DFT results

r2SCAN predicts that Mn₂Fe₃Ga₃ (Cm, no. 8) has a modulus of rigidity of 50 GPa and a Young's modulus of 133 GPa. r2SCAN predicts that a (011)-oriented V₂Cr₃Si₃ surface (Ibam, no. 72) has a surface energy σ of 2.05 J m⁻². r2SCAN predicts that a (101)-oriented Zr₂Ti₂C₃ surface (C2/m, no. 12) has a vacuum work function of 3.47 eV. r2SCAN+rVV10 predicts that perovskite SmInO₃ (remark: 4f levels left out) has a calculated band gap of 3.43 eV. In the lab, it shows an optical gap of 4.12 eV (powder, diffuse reflectance). r2SCAN gives CsNaSi₂O₅ (Pna2₁, no. 33) a volume per atom of 15.7 Å^3/atom. Measurements on it find a volume of 15.50 Å³/atom (diffraction). r2SCAN gives the (101) surface of MgTi2N3 (Pnma) a vacuum work function of 2.69 eV. PBEsol predicts that SrBi₂O₆ (P3̄1m, no. 162) has a heat of formation of -1.43 eV/atom. r2SCAN gives a (100)-oriented Sr₁₆ZrGe₁₅O₄₈ surface (Fm3̄m, no. 225) a surface energy σ of 1.20 J m⁻². band alignment (HSE06, as a correction to r2SCAN+rVV10) predicts that the (0001) surface of MoS2 (P63/mmc) has a HSE06 driving force for photocatalytic H₂ evolution at pH 7 of -0.22 eV, an E(O₂/H₂O) − EV (HSE06, pH 7) of 0.22 eV and a limiting overpotential available for splitting neutral water on the most stable crystal face at the HSE06 level of -0.22 eV. r2SCAN predicts that a (312)-oriented V₆CrSi surface (Pm3̄, no. 200) has a vacuum work function of 3.91 eV. r2SCAN predicts that Ba2Mg(BO3)2 (R-3m) has a compression modulus of 99 GPa. HSE06 with spin-orbit coupling where it matters, at 300 K gives Ag₂MgGeTe₄ (I4̄2m, no. 121) a m*_DOS,h (HSE06) of 0.36 mₑ.